Calculated properties

GeTiO4 (P-421m) was studied in PBE, where its lowest optical phonon at the zone centre (negative if imaginary) equals 20.20 cm⁻¹, its mean electronic relative permittivity equals 6.251 and its long-wavelength refractive index (mean over directions) equals 2.500.
TaBaO3 (Pm-3m, #221) (+1% biaxial strain in the (111) plane) was studied in MACE-MPA-0 (machine-learned potential), where its energy relative to the unstrained cell equals 2.028 meV/atom and its mean in-plane stress, positive in tension equals 2.292 GPa.
RuW (Imma, #74) was studied in MACE-MPA-0 (machine-learned potential), where its formation energy equals 0.11 eV per atom.
Within PBEsol, IrPd2NiGe2 (P-4m2) (-2.4% uniaxial strain along [100]) is found to have a density of states within about 0.2 eV of the Fermi level of 0.371 states/eV per atom, an energy relative to the unstrained cell of 2.366 meV/atom and a uniaxial stress, positive in tension of -2.071 GPa.
cubic cadmium fluoride was studied in PBEsol, where its formation energy equals -2.17 eV per atom. Experimentally, it has a formation enthalpy of -164.9 kcal/mol (298 K).
BeLa2Sb2Te (P-6m2) (at 3 GPa) was studied in HSE06@PBE, where its computed band gap equals 0.98 eV.
GaAl2NP2 (P3m1, #156) (at 1.5 GPa) was studied in PET-OMAD-S+D3(BJ) (machine-learned potential), where its lowest optical phonon at the zone centre (negative if imaginary) equals 75.51 cm⁻¹.
Within MS2, PtTi2TaSi4 (Pmmm, #47) is found to have a density of states within about 0.2 eV of the Fermi level of 0.734 states/eV per atom.
Within PET-OMat-S+D3(BJ) (machine-learned potential), ordered Ta0.5Nb0.5P (Pc, #7) (+2% biaxial strain in the (001) plane) (remark: without LO-TO splitting) is found to have a highest zone-center phonon of 400 cm⁻¹.
Within PBEsol, PtCoO2 (R-3m) is found to have a formation energy of -1.00 eV per atom.
Within PET-MAD-S 1.6 (machine-learned potential), TaP (tantalum phosphide) (P-6m2, #187) is found to have a bulk modulus of 163 GPa. In the lab, TaP (I41md) shows a bulk modulus of 225 GPa (synchrotron XRD in a diamond anvil cell).
fcc copper was studied in LDA, where its density of states within about 0.2 eV of the Fermi level equals 0.304 states/eV per atom and its mean Fermi velocity equals 10.87 10⁵ m/s.
Within r²SCAN+D3(BJ), a two-dimensional crystal of ordered Bi2Te1.5Se1.5 (+0.75% biaxial strain in its plane) is found to have a computed band gap of 1.09 eV.
Within PET-MAD-S 1.6 (machine-learned potential), cubic strontium titanate (remark: without LO-TO splitting) is found to have a highest zone-center phonon of 522 cm⁻¹. In the lab, it shows a highest zone-centre phonon of 546 cm⁻¹ (cubic perovskite, earlier experimental reports).
Al3P2As (Imm2) was studied in r2SCAN, where its volume equals 21.2 Å³ per atom.
Within SevenNet-l3i5 (machine-learned potential), ordered Pd2Ge0.5Si0.5 (Pmc2_1, #26) (remark: without LO-TO splitting) is found to have a highest zone-center phonon of 390 cm⁻¹.